DFT results

laitakarite (Bi4Se3), +1.2% uniaxial deformation along [11-20] | rVV10 | mean atomic volume: 32.0 Å^3/atom [observed: unstrained Bi4Se3 (R-3m): volume = 30.08 Å³/atom (diffraction)]
FeCoAl2 [P4/mmm] | SevenNet-l3i5 (machine-learned potential) | mean atomic volume: 11.8 Å^3/atom
Mg2BeCd3Te6 [P3m1], -0.5% biaxial strain in the (0001) plane | HSE06 | mean atomic volume: 32.4 Å^3/atom
trimolybdenum heptaantimonide [No. 229], +2% uniaxial deformation along [001] | PBEsol | mean atomic volume: 21.9 Å^3/atom
RhIn3 [No. 136], at a pressure of 2 GPa | r2SCAN | mean atomic volume: 21.8 Å^3/atom
PdPbI6 [No. 166] | PBEsol | mean atomic volume: 40.0 Å^3/atom
TaPt3 [No. 221], biaxial ε_∥ = -2%, (110) plane | EAM (force field) | mean atomic volume: 15.8 Å^3/atom [observed: unstrained TaPt3 (Pmmn): volume = 15.39 Å³/atom (diffraction)]
Ag2CdGeTe4 [No. 121], -1.5% uniaxial deformation along [100] | PET-OMAD-S (machine-learned potential) | mean atomic volume: 31.3 Å^3/atom
HfTi3CrC5 [No. 160] | PBEsol | mean atomic volume: 10.0 Å^3/atom
LiVBr4 [P2/m], spins parallel | LDA | mean atomic volume: 22.5 Å^3/atom
Ga2NSb [No. 156] | HISS | mean atomic volume: 18.6 Å^3/atom
LiAg2SbCl6 [R3] | r2SCAN | mean atomic volume: 23.8 Å^3/atom